DFT results

We ran WC on Ti2CdPb (space group Pmmm) (+1.5% biaxial strain in the (001) plane, other dimensions held) (remark: without LO-TO splitting) and found that its maximum zone-center phonon frequency (no LO-TO splitting) is 216 cm⁻¹. When HfZrO4 (hafnium zirconate) (space group Pmmn) (+1.6% biaxial strain in the (001) plane, other dimensions held) is calculated with HSE06@PBE, the calculated energy gap is 6.0 eV. We ran GW (G₀W₀@PBE) on SnGeS2 (space group Pmc2_1) (on the lattice of PbGeS2) and found that its calculated minimum direct band gap is 1.605 eV. We ran GGA-PBE on PbCaFeNbO6 (space group F-43m) (remark: not the ground state) and found that its ρ is 6.396 g cm⁻³, its mean distance to the closest neighbouring atom is 2.157 Å, its lattice parameter a is 7.995 Å and its average of the 12 shortest interatomic distances from the Pb site is 2.827 Å. When YSc2Al2N5 (space group R3m) is calculated with MACE-MPA-0+D3(BJ) (machine-learned potential) (remark: without LO-TO splitting), the maximum zone-center phonon frequency (no LO-TO splitting) is 709 cm⁻¹. When In4Ga4SSe7 (space group P3m1) (+0.75% biaxial strain in the (0001) plane) is calculated with PBE+D3(BJ), the m_h* (harmonic average over directions) is 0.171 m_e, the E_strained − E_unstrained is 0.702 meV/atom and the mean in-plane stress (negative in compression) is 0.672 GPa. When GaAl3P2Sb2 (space group P-4m2) is calculated with r²SCAN+D3(BJ) (remark: without LO-TO splitting), the maximum zone-center phonon frequency (no LO-TO splitting) is 410 cm⁻¹. We ran GGA-PBE on NaVOH3 (space group P-1) (on the lattice of NaNbOH3) and found that its net spin moment is 0.2 Bohr magnetons per atom. When GeSi11 (space group Cm) is calculated with PET-MAD-S 1.6 (machine-learned potential), the formation enthalpy is 0.0 eV per atom. We ran rigid-ion Morse (force field) on MgZr2O5 (space group Cmcm) (remark: without LO-TO splitting) and found that its maximum zone-center phonon frequency (no LO-TO splitting) is 899 cm⁻¹. When Pb2ZrSnO6 (space group P4/mmm) is calculated with MACE-MPA-0 (machine-learned potential), the formation enthalpy is -2.0 eV per atom. When InAlBi2 (space group P3m1) is calculated with r²SCAN, the average volume per atom is 36 Å³/atom. When ScYAl2N4 (space group Pm) is calculated with HSE, the calculated minimum direct band gap is 3.929 eV. When Cr3Se4 (space group C2/m) (spins ferromagnetic) is calculated with revTPSS, the net spin moment is 1.4 Bohr magnetons per atom. When Pt2Zn3 (space group P63/mmc) is calculated with SevenNet-0 (machine-learned potential) (remark: without LO-TO splitting), the maximum zone-center phonon frequency (no LO-TO splitting) is 173 cm⁻¹. We ran rev-vdW-DF2 on FeCl2 (iron dichloride) (space group C2/m) (-1.5% biaxial strain in the (001) plane) (remark: not the ground state) and found that its longest Cl–neighbour distance in the first coordination sphere is 2.444 Å and its strain perpendicular to the (001) plane is 1.023 %. When W2MoN3 (space group P-6m2) is calculated with r²SCAN, the formation enthalpy is -0.3 eV per atom. When a sheet of SnIn2Se4 is calculated with HSE (remark: doubtful: this k-mesh is coarse for a metal), the work function is 5.2 eV. We ran r²SCAN on InAl3 (space group P-6m2) and found that its average volume per atom is 19 Å³/atom. We ran GGA-PBEsol on Cs2NaYCl6 (space group Fm-3m) and found that its electron effective mass is 1.62 m_e. We ran GFN1-xTB (tight binding) on 2H-tungsten(IV) selenide (+3% biaxial strain in the (0001) plane) and found that its E_strained − E_unstrained is 20.29 meV/atom and its mean in-plane stress (negative in compression) is 5.463 GPa. When ScTaO4 (scandium orthotantalate) (space group P-4m2) is calculated with HSEsol, the calculated minimum direct band gap is 4.329 eV. When K6Si2O7 (space group P2_1/c) (+2.4% uniaxial strain along [010], other dimensions held) is calculated with r²SCAN (remark: doubtful), the m_h* (harmonic average over directions) is 8.986 m_e. We ran GGA-PBE on Y2GaAlN4 (space group P3m1) and found that its incompressibility is 124 GPa. We ran BLYP on NaGaSe2 (space group Ibam) (on the lattice of InGaSe2) and found that its calculated energy gap is 0.0 eV. We ran GGA-PBE on HfTi3Si4 (space group P2_1/m) (-1.5% uniaxial strain along [100]) and found that its average volume per atom is 15 Å³/atom. We ran HSE06@PBE on Sr3SSe2 (space group P-6m2) and found that its calculated energy gap is 3.1 eV. When CdMg4O5 (space group I-4m2) (+0.8% biaxial strain in the (001) plane) is calculated with PET-OMat-S (machine-learned potential), the E_strained − E_unstrained is 0.517 meV/atom and the mean in-plane stress (negative in compression) is 0.777 GPa. When a sheet of Bi3TiTe6 is calculated with r²SCAN+rVV10, the maximum spin magnetic moment on a single atom is 0.885 μB. When YLuTa2O8 (space group P2) (-1.2% biaxial strain in the (010) plane) is calculated with r²SCAN, the electron effective mass is 1.81 m_e. We ran LDA on TiOF2 (titanyl fluoride) (space group P4/mmm) (at 1.5 GPa) and found that its calculated minimum direct band gap is 2.065 eV. We ran GGA-PBE on cubic boron nitride (+2.4% uniaxial strain along [110]) (remark: without LO-TO splitting) and found that its maximum zone-center phonon frequency (no LO-TO splitting) is 1033 cm⁻¹. In experiments on unstrained BN (zinc blende (cubic), F-43m), the highest zone-centre phonon is 1056 cm⁻¹ (Raman scattering).